Simulation summary

| compound | space group | system | method | remark | result | experiment |
|---|---|---|---|---|---|---|
| AlPb | C2/m | (100) slab, film thickness 21.1 Å | DFT-PBE | doubtful: it includes the strain energy of another functional's geometry | surface energy per unit area 0.37 J/m2 | - |
| ordered Ga0.8Al0.2P0.2As0.8 | I-4m2 | (100) slab, film thickness 4.0 Å | DFT-HSE06 | - | theoretical minimum vertical band gap 2.348 eV | - |
| ordered PbTe0.5S0.5 | P4/mmm | - | WC | - | ΔH_mix relative to PbS (Fm-3m) and PbTe (Fm-3m) 90.16 meV/atom | - |
| Ni2GeSi | P21/m | (001) surface, 17.0 Å film | DFT-PBE | doubtful: it includes the strain energy of another functional's geometry | surface energy per unit area 1.43 J/m2 | - |
| 1T-CrTe2 | P-3m1 | sheet, 1 layer | r²SCAN+rVV10 | doubtful: it includes the strain energy of another functional's geometry | E_form -0.24 eV/atom | - |
| NbMoN2 | Pmm2 | neutral N self-interstitial (N_i), 32-site supercell, all Δμ = 0 relative to the elemental phases | PW91 | doubtful: it includes the strain energy of another functional's geometry | formation enthalpy 3.35 eV | - |
| Ti2CSi | Pmn21 | (100) slab, film thickness 7.5 Å | r²SCAN+rVV10 | - | work function 3.83 eV | - |
| SrFe2As2 | I4/mmm | - | MACE-MPA-0 (machine-learned potential) | - | average volume per atom 18.0 Å3/atom | volume 19.04 Å³/atom (diffraction) |
| Hf4C3N | R-3m | - | DFT (LDA) | - | DOS near EF (about ±0.2 eV) 0.153 states/eV per atom | - |
| ordered Hg0.5Mg0.5Se0.5Te0.5 | R3m | (11-20) slab, film thickness 6.7 Å | DFT-PBE | - | ionisation energy 5.37 eV | - |
| Si6GeC5 | P31m | neutral Si vacancy (V_Si) (site 1 of 3), 36-site supercell, all Δμ = 0 relative to the elemental phases | r²SCAN+D3(BJ) | doubtful: it includes the strain energy of another functional's geometry | formation enthalpy 3.23 eV | - |
| ordered In0.4Ga0.6As | Cm | substitutional Cd impurity at the In site (Cd_In) (site 2 of 2), 1 out of 6 | MACE-MPA-0 (machine-learned potential) | - | substitution energy 0.30 eV | - |
| Pt2Ni3Cu | - | (001) thin film, ~12 Å thick ({101} of the parent tetragonal lattice), outermost Ni replaced by Co | DFT-PBE | - | DOS near EF (about ±0.2 eV) 1.230 states/eV per atom; spin polarization P close to the Fermi level -52.98 %; largest local magnetic moment (spin contribution) 1.780 μ_B | - |
| AlCu | R-3m | (10-10) slab, film thickness 5.6 Å | DFT-PBE | - | work function 4.36 eV | - |
| In2GaN3 | Cmc21 | (100) surface, 5.2 Å film | HSE06@PBE | - | ionisation energy 5.74 eV | - |
| 4H-SiC | - | (10-10) slab, 10.7 Å film with H-terminated surfaces | DFT-PBE | - | electron affinity 2.44 eV | - |